Simulation summary

At the PET-OMAD-S (machine-learned potential) level, Ta2WCN2 (space group Amm2) (-1.5% uniaxial strain along [010]) shows a volume of 11.2 Å³ per atom.
According to rVV10, Al2AsSb (space group P-4m2) (-3% uniaxial strain along [100], other dimensions held) has a mean electron mass of 0.15 electron masses.
At the revTPSS level, CuAl2-type Zr<sub>2</sub>Rh shows a density of states within about 0.2 eV of the Fermi level of 1.393 states/eV per atom.
At the HSEsol level, YSc2InN4 (space group I4/mmm) (+4.5% shear strain between [110] and [001]) shows a computed smallest direct gap of 1.602 eV.
According to PBEsol+D3(BJ), HgCd<sub>2</sub>SeTe<sub>2</sub> (space group I-4m2, tetragonal) has an energy of formation of -0.22 eV per atom.
At the rigid-ion Morse (force field) level, GeSi<sub>2</sub>O<sub>6</sub> (space group C2, monoclinic) (+2.4% uniaxial strain along [100]) shows an energy relative to the unstrained cell of 1.444 meV/atom and a uniaxial stress, positive in tension of 1.434 GPa.
At the PBE level, hafnium nickel silicide (HfNiSi<sub>4</sub>) (space group Amm2, orthorhombic) (at 4 GPa) shows a lattice constant a of 3.645 Å, a lattice constant b of 3.590 Å, a lattice constant c of 12.96 Å, a density of 6.845 g/cm³ and a mean distance to the nearest neighbour of 2.482 Å.
At the LDA level, gallium phosphide (GaP) (space group R-3m, rhombohedral) shows a mean electron mass of 0.27 electron masses. Measurements on GaP (zincblende, F-43m) find an electron mass of 0.35 m_e (X minimum).
At the r2SCAN level, Ag6InSi (space group P4/mmm) (+1.5% biaxial strain in the (001) plane, other dimensions held) shows a mean distance to the nearest neighbour of 2.894 Å, a shortest distance from In to its first shell of neighbours of 2.963 Å and a longest distance from In to its first shell of neighbours of 3.000 Å.
According to HSE06@PBE, lanarkite-type Pb<sub>2</sub>MoO<sub>5</sub> has a computed smallest direct gap of 4.200 eV.
At the RPBE level, α-GeTe shows a shear modulus (Hill average) of 18.34 GPa, a Young's modulus (Hill average) of 43.91 GPa, an elastic constant C11 of 75.52 GPa, an elastic constant C12 of 16.17 GPa and an elastic constant C13 of 12.62 GPa. When it is measured, the shear modulus is 23.4 GPa (ultrasonic pulse-echo time of flight) and the Young's modulus is 50.9 GPa (resonant ultrasound spectroscopy at room temperature).
At the AM05 level, SiC (space group Pmma, orthorhombic) shows a density of states within about 0.2 eV of the Fermi level of 0.213 states/eV per atom and a mean Fermi velocity of 7.784 10⁵ m/s.
At the PBEsol level, tantalum niobium molybdenum phosphide (TaNbMoP<sub>3</sub>) (space group R3, rhombohedral) (-0.8% biaxial strain in the (10-10) plane) shows a lattice constant c of 9.717 Å, a density of 8.582 g/cm³, a mean distance to the nearest neighbour of 2.475 Å, a shortest distance from Ta to its first shell of neighbours of 2.480 Å, a longest distance from Ta to its first shell of neighbours of 2.495 Å and a strain normal to the (10-10) plane of 0.768 %.
According to r2SCAN, the Ca-Sr compound Ca<sub>3</sub>Sr (space group Pm-3m, cubic) has a bulk modulus of 16 GPa.
At the revTPSS level, Mg<sub>3</sub>Zn<sub>2</sub>S<sub>3</sub>Se<sub>2</sub> (space group R3m, rhombohedral) (remark: doubtful: it includes the strain energy of another functional's geometry) shows an energy of formation of -1.13 eV per atom.
According to MACE-MPA-0 (machine-learned potential), ruthenium gallium phosphide (Ru<sub>2</sub>GaP) (space group P2<sub>1</sub>, monoclinic) (-1% uniaxial strain along [001]) has a volume of 13.7 Å³ per atom.
At the HSE06 level, barium tin titanium oxide (Ba<sub>2</sub>SnTiO<sub>6</sub>) (space group P4/mmm, tetragonal) (at 2 GPa) shows a computed smallest direct gap of 3.450 eV.
According to PBE+D3(BJ), ReSTe (space group P-6m2, hexagonal) (at 8 GPa) has a change in volume of -11.04 %.
At the rev-vdW-DF2 level, WTiMo2Te8 (space group Pmm2) (+1.5% uniaxial strain along [100]) shows a lattice constant a of 3.622 Å, a lattice constant b of 13.73 Å, a lattice constant c of 6.198 Å, a density of 7.777 g/cm³, a mean distance to the nearest neighbour of 2.741 Å and a shortest distance from Ti to its first shell of neighbours of 2.751 Å.
At the PET-OMat-S (machine-learned potential) level, grattarolaite (Fe<sub>3</sub>PO<sub>7</sub>) (-1.5% biaxial strain in the (0001) plane) (remark: not the ground state) shows an energy relative to the unstrained cell of 2.811 meV/atom and a mean in-plane stress, positive in tension of -2.509 GPa.
At the PBEsol level, SiGe<sub>7</sub> (space group P-43m, cubic) (+2% biaxial strain in the (110) plane) (remark: without LO-TO splitting) shows a top optical phonon of 366 cm⁻¹.
At the PBE level, scandium manganese osmium boride (Sc<sub>2</sub>Mn<sub>2</sub>Os<sub>3</sub>B<sub>4</sub>) (space group Pbam, orthorhombic) shows a largest spin moment on one atom of 0.460 μB.
At the PET-OMat-S (machine-learned potential) level, CoPd3Si8 (space group R-3m) (remark: doubtful: it relaxed to a cell whose proportions differ from the given one's by over 8%) shows an energy of formation of -0.28 eV per atom.
According to r2SCAN, yttrium scandium aluminum nitride (YSc<sub>2</sub>Al<sub>3</sub>N<sub>6</sub>) (space group Cm, monoclinic) has a volume of 10.7 Å³ per atom.